r2SCAN+rVV10 gives In$_{4}$SeS$_{4}$ in Cm a net magnetization of 0.00 Bohr magnetons per atom. DFT (r2SCAN) predicts that Cu$_{10}$Pt$_{13}$Na$_{10}$Cs$_{2}$ in C2/m has a bulk modulus B$_{0}$ of 35 GPa. hybrid DFT (HSE06) gives Nb$_{2}$Sc$_{6}$C$_{7}$ in Fm$\bar{3}$m a calculated band-gap energy of 0.00 eV. DFT (r2SCAN) gives D022 Pt$_{3}$Ta a density ρ of 20.41 g/cc, a ΔE vs. competing phases of 12 meV atom⁻¹, a cohesive energy per atom of 7.01 eV/atom and an electronic density of states at the Fermi level N(E$_{F}$) of 0.35 per eV per atom. DFT (r2SCAN) gives rock-salt MgS in Fm-3m a density ρ of 2.67 g/cc, a ΔE vs. competing phases of -843 meV atom⁻¹ and a cohesive energy per atom of 4.00 eV/atom. As measured, it has a density of 2.68 g/cm³ (cubic, 298 K) and a cohesive energy of 4.04 eV per atom (with the zero-point energy taken out). DFT (r2SCAN) predicts that WTa$_{2}$C$_{3}$ in P6$_{3}$mc has a volume per atom of 10.9 Å³ per atom. hybrid DFT (HSE06) gives Mg$_{3}$K$_{4}$Rb$_{2}$Si$_{3}$Te$_{6}$Se$_{6}$ in Cmm2 a calculated minimum vertical gap between the valence and conduction bands of 2.60 eV and a calculated E$_{g}$^SOC of 2.37 eV. DFT (r2SCAN) predicts that Ga$_{2}$Rh$_{3}$Li in P$\bar{3}$m1 has a formation energy from the elements of -0.69 eV/atom. DFT (r2SCAN) gives Ru$_{3}$V in R$\bar{3}$m a density ρ of 10.88 g/cc, a ΔE vs. competing phases of 153 meV atom⁻¹, a cohesive energy per atom of 5.93 eV/atom and an electronic density of states at the Fermi level N(E$_{F}$) of 1.00 per eV per atom. r2SCAN+rVV10 gives the (111) surface of LaK$_{3}$F$_{6}$ in Ia$\bar{3}$ a γ$_{surf}$ of 0.33 J/m2. DFT (r2SCAN) gives Sn$_{14}$In$_{4}$Fe$_{14}$Mn$_{4}$Sc$_{3}$ in Amm2 a formation energy from the elements of -0.10 eV/atom. the RPA on the rivals' mixture (on r2SCAN's orbitals) predicts that Ta$_{7}$N$_{9}$ in C2/m has a RPA energy with respect to decomposition products of 38 meV atom⁻¹. r2SCAN+rVV10 gives titanium(IV) sulfide (TiS$_{2}$) in Pnma a shear modulus of elasticity of 42 GPa and a Young's modulus of elasticity of 101 GPa. DFT (r2SCAN) gives a H interstitial in Nb$_{6}$Lu$_{3}$C$_{8}$ in P$\bar{3}$1m a binding energy E$_{b}$ of one inserted H atom of 1.29 eV, a volume occupied by a single inserted H atom of -0.4 Å3 and a net spin moment change of the simulation cell after inserting one hydrogen atom of 0.00 μ_B. DFT (r2SCAN) predicts that Ca$_{2}$C$_{3}$H$_{3}$IBr$_{3}$ in P$\bar{3}$ has a density ρ of 3.06 g/cc, a ΔE vs. competing phases of 29 meV atom⁻¹ and a cohesive energy per atom of 4.42 eV/atom. HSEsol predicts that PaYO$_{4}$ in R$\bar{3}$m has a formation energy from the elements of -3.90 eV/atom. DFT (r2SCAN) predicts that Be$_{3}$Pd$_{4}$P in I4/mmm has a formation energy from the elements of -0.51 eV/atom. DFT (r2SCAN) predicts that Pd2ZnSi in P21 has a volume per atom of 14.0 Å³ per atom. DFT (r2SCAN) predicts that Pt$_{3}$Pd$_{4}$Hf$_{6}$Ge$_{4}$As$_{3}$ in R3 has a formation energy from the elements of -0.83 eV/atom. DFT (r2SCAN) predicts that alpha-magnesium pyrovanadate has a volume per atom of 11.7 Å³ per atom. As measured, it has a volume of 11.74 Å³/atom (diffraction). DFT (r2SCAN) predicts that MoMgCa$_{2}$O$_{6}$ in R3 has a formation energy from the elements of -2.87 eV/atom. DFT (r2SCAN) predicts that CrAg$_{3}$F$_{6}$ in R$\bar{3}$c has a volume per atom of 14.5 Å³ per atom. DFT (r2SCAN) gives the (111) surface of Mo6Ni6C in Fd-3m (no spin) a γ$_{surf}$ of 2.92 J/m2. DFT (r2SCAN) gives the (110) surface of ZrHf$_{2}$Si$_{2}$ in P4/mbm a γ$_{surf}$ of 2.34 J/m2.